Calculations on ordered Ga0.5Al0.5N (R3m) (-1.6% (0001) biaxial strain) with rev-vdW-DF2 yield a hole effective mass (harmonic mean over directions) of 0.508 m_e, a strain energy of 8.502 meV/atom and a ⟨σ∥⟩ (tension positive) of -7.756 GPa.
Calculations on PbCdSe2 (R-3m) with TPSS yield a calculated bandgap of 0.49 eV.
With r2SCAN, we obtain for Mg3Sb2 (P-3m1) (-3% (0001) biaxial strain) an a-axis length of 4.431 Å, a unit cell dimension c of 7.351 Å, a density of 4.204 g/cc, an average nearest-neighbor distance of 2.827 Å, a distance from antimony to the closest atom in its first coordination shell of 2.770 Å and a longest Sb bond length in the first coordination shell of 3.054 Å. Experimentally, unstrained Mg3Sb2 (P-3m1) has a density of 4.088 g/cm³ (298 K). Experimentally, unstrained Mg3Sb2 (trigonal A-type La2O3 structure, P-3m1) has a = 4.573, c = 7.229 Å (298 K).
Calculations on CaPb3 (Pm-3m) with PBE yield a lowest optical-branch frequency at the BZ center (negative for an imaginary mode) of 37.30 cm^-1.
Calculations on VNb2CN2 (I4/mmm) with r2SCAN+D3(BJ)+SOC yield an average volume per atom of 10.3 A^3/atom.
With r2SCAN, we obtain for SiGe (Pmma) (-1.5% biaxial strain in the (001) plane, other dimensions held) a strain energy of 6.580 meV/atom and a ⟨σ∥⟩ (tension positive) of -3.235 GPa.
Calculations on InBPSb (R3m) with PET-MAD-S 1.6 (machine-learned potential) yield a polycrystalline shear modulus in the Voigt-Reuss-Hill approximation of 47.98 GPa, a Young's modulus (Voigt–Reuss–Hill average) of 119.2 GPa, a C11 of 142.2 GPa, a C12 of 41.83 GPa, a C13 of 36.33 GPa and a C33 of 183.8 GPa.
Calculations on Ga2Al2P3As (P3m1) with LDA yield a formation energy per atom of -0.48 eV/atom.
Calculations on BaAg2S2 (I4/mmm) with r2SCAN yield a hole effective mass (harmonic mean over directions) of 0.961 m_e.
With PBEsol, we obtain for AlBAs2 (P-4m2) (uniaxial strain ∥ [100]: +0.5%) an average volume per atom of 18.1 A^3/atom.
Calculations on ordered InAs0.75Sb0.25 (I-42m) with LDA yield a calculated bandgap of 0.00 eV.
With r2SCAN, we obtain for AlB2-type YB2 (P6/mmm) an average volume per atom of 12.1 A^3/atom. In experiments on it, the volume is 12.12 Å³/atom (diffraction).